Calculated properties

* In3NAs2 in Imm2, (100) surface, 8.1 Å film: DFT-PBEsol electron affinity 4.33 eV
* Cd₃Se₂Te in Cmc2₁, (110) surface plane, 13.0 Å thick film: DFT-r2SCAN electron affinity 4.21 eV
* Ga₂AsP in Cm, (010) surface plane, 17.6 Å thick film: DFT-PBEsol electron affinity 3.92 eV
* ferroelectric LiTaO₃ in R3c, (112̄0) surface plane, 5.1 Å thick film: DFT-PBE electron affinity 2.35 eV
* SnSi₃ in C2/m, (100) surface plane, H-capped slab of thickness 13.2 Å: rev-vdW-DF2 electron affinity 3.94 eV
* Ga₃AlAs₂Sb₂ in P3m1, (112̄0) surface plane, 4.2 Å thick film: PBE+D3 electron affinity 3.52 eV
* InI in Cmcm, sheet, 2 layers: DFT-r2SCAN electron affinity 2.95 eV
* YAlO₃ in R3̄c, (112̄0) surface plane, 7.9 Å thick film: DFT-PBEsol electron affinity 2.51 eV
* GaSb, film, in (110) orientation,, approximately 9 Å thick: HSE06@PBE electron affinity 3.86 eV
* wurtzite GaN in P6₃mc, (101̄0) surface plane, 8.4 Å thick film: DFT-PBE electron affinity 4.15 eV [experimental value: electron affinity 4.06 eV ((10-10) face, scanning tunnelling spectroscopy in vacuum)]
* GeSiO₄ in C222₁, (110) surface plane, 14.9 Å thick film: DFT-r2SCAN electron affinity 3.68 eV
* Li₂ClF in P4/mmm, (110) surface plane, 21.2 Å thick film: DFT (LDA) electron affinity 1.34 eV